Calculated properties

Y5Sn3(101) surface (I4/mcm, no. 140), 10.8 Å slab by GGA-PBEsol => WF 3.39 eV
MnFeIrAl (R3m, no. 160), Zn_Fe defect, 1 in every 8 substituted by r²SCAN => density of states within about 0.4 eV of the Fermi energy 0.607 states/eV per atom, DOS spin polarization near EF -16.87 %, cell spin magnetic moment 12.48 Bohr magnetons, maximum spin magnetic moment on a single atom 3.479 Bohr magnetons
SrGeV2O8 (C2/m, no. 12) by BLYP => computed band gap 3.05 eV
ordered K1.5Na0.5ZnSn (Pm, no. 6), H_i^0 defect, 32-atom host supercell by HSE (remark: doubtful: the k-mesh, or the interpolation on it, may be too coarse) => computed largest Eg near the Fermi energy 0.298 eV, cell spin magnetic moment 1 Bohr magnetons
wolframite-type MgWO4 (P2/c), In substituting for Mg, 1 in 4 by r²SCAN => lattice parameter a 4.739 Å, lattice parameter b 5.707 Å, unit-cell edge length c 4.993 Å, ⟨d⟩ from the doped site to its 6 NNs 2.164 Å, atomic volume change ΔΩ/Ω0 2.934 %
CaSc4Ni5(110) surface (P4/mmm, no. 123), 4.5 Å slab by GGA-PBEsol => E_surf 1.22 J m⁻²
FeCo5Ga6(001) surface (Immm, no. 71), 6.0 Å slab by r²SCAN => average nearest-neighbor distance 2.437 Å, height difference between the highest and lowest nuclei in the film 4.502 Å, minimum nearest-neighbour distance 2.401 Å
BaFeCoP2 (I-4m2), neutral Fe vacancy, 25-atom cell, from the pure elements by vdW-DF-cx (remark: doubtful: it includes the strain energy of another functional's geometry) => formation enthalpy 1.67 eV
m-LaNbO4, Ga_Nb defect, 1 in every 4 substituted by LDA => computed largest Eg near the Fermi energy 3.585 eV, computed highest occupied to lowest unoccupied eigenvalue gap 0.000 eV; vs measured: LaNbO4 (C2/c): optical gap 4.35 eV (from a fit that allows for excitons, at an unstated temperature, by diffuse reflectance, on a powder)
ordered HgSe0.2Te0.8 (I-4, no. 82) by Stillinger-Weber (force field) => cell volume per atom 32.5 Å³ per atom
ZrNbN(101) surface (P4/nmm, no. 129), 9.1 Å slab by GGA-PBEsol => WF 3.91 eV
CaMg3Ge8O20 (Pm, no. 6) by SevenNet-0 (machine-learned potential) => cell volume per atom 10.7 Å³ per atom
wurtzite CuH(11-20) surface, 4.2 Å slab by LDA => ionisation energy 4.92 eV
Ga2Si2O7 (C2/m, no. 12) by r²SCAN => formation enthalpy -2.54 eV/atom
SrCaCr2O8 (I-4m2) by r²SCAN => computed largest Eg near the Fermi energy 2.684 eV, computed highest occupied to lowest unoccupied eigenvalue gap 2.684 eV
Cs3RbCd2Pb2 (Pm), Tl substituting for Pb (site 2 of 2), 1 in 8 by r²SCAN => substitutional energy 0.79 eV
Au6CuAl2 (Fmmm, no. 69) by r²SCAN+D3(BJ)-ATM => formation enthalpy -0.24 eV/atom
RbMgP (P4/nmm, no. 129) by r²SCAN => me* 0.21 m₀
Mg4Au3Cu(11-20) surface (R-3m, no. 166), 11.4 Å slab by HSE (remark: doubtful: it includes the strain energy of another functional's geometry) => E_surf 0.91 J m⁻²
Ti2Rh2CoCuAl2 (P-4m2, no. 115), Ga_Al defect, 1 in every 8 substituted by r²SCAN => substitutional energy 0.46 eV
Zr6Ga2Al (P-62m, no. 189) by GGA-PBEsol => cell volume per atom 20.2 Å³ per atom
Sr2UNiO6 (Fm-3m, no. 225) by PBEsol+SOC => maximum spin magnetic moment on a single atom 1.413 Bohr magnetons, maximum absolute local orbital moment 0.182 Bohr magnetons
HfTa4VC4 (R-3m, no. 166), Va_V^0 defect, 40-atom host supercell, chemical potentials taken from the elemental phases by r²SCAN+D3(BJ)-ATM+SOC (remark: doubtful: it includes the strain energy of another functional's geometry) => formation enthalpy 4.91 eV
ZrTiAg8 (C2/m) by GGA-PBEsol (remark: doubtful: it relaxed to a cell whose proportions differ from the given one's by over 8%) => polycrystalline P-wave velocity 4.233 km s⁻¹, shear sound speed (polycrystalline) 2.001 km s⁻¹, Debye temperature from elastic constants 260.8 K